DFT results

Within HSE03, SnPb2Si3Ge6 (P31m) is found to have a calculated band gap of 0.0 eV.
PbLi₂GeS₄ (I4̄, tetragonal) (at the lattice parameters of Li₂PbGeSe₄) was studied in HSE06@PBE, where its calculated band gap equals 2.2 eV. As measured, unstrained PbLi2GeS4 (tetragonal, I-42m) has a band gap of 2.41 eV.
Within TPSS, 2H-WSSe is found to have a calculated band gap of 0.8 eV. As measured, WSSe (P3m1) has an optical gap of 1.9 eV (film, 1 layer, 0 K, photoluminescence).
Within PBEsol, a sheet of SnPt3S2Se6 (+0.8% uniaxial strain along a shortest lattice vector) is found to have a calculated band gap of 0.9 eV.
Cs₂Pt (cesium platinide) (P6₃/mmc, hexagonal) was studied in PBEsol0, where its calculated band gap equals 3.3 eV.
Mo6SbS8 (R-3) was studied in GFN1-xTB (tight binding), where its calculated band gap equals 0.0 eV.
NbTaAgLiO₆ (R3, rhombohedral) (uniaxially strained by -1% along [11̄00]) was studied in HSE06@PBE, where its calculated band gap equals 4.0 eV.
ZnGaPS (R3m) (-0.5% biaxial strain in the (0001) plane) was studied in HSE06@PBE, where its calculated band gap equals 2.7 eV.
Within PBEsol, InAl₅Sb₆ (P31m, trigonal) is found to have a calculated band gap of 0.8 eV.
Within RPBE, RbCl (Pm-3m) (+2.4% biaxial strain in the (110) plane) is found to have a calculated band gap of 4.5 eV. Measurements on unstrained RbCl (Fm-3m) find a band gap of 8.3 eV.
LaGaAs (I-4m2) (-3% biaxial strain in the (100) plane) was studied in PBEsol, where its calculated band gap equals 0.0 eV.
Within HSEsol, MgSiN₂ (magnesium silicon nitride) (P3m1, trigonal) is found to have a calculated band gap of 2.7 eV. Experiment gives MgSiN2 (wurtzite-type superstructure, orthorhombic, Pna21) a band gap of 5.6 eV (powder, X-ray absorption and emission spectroscopy).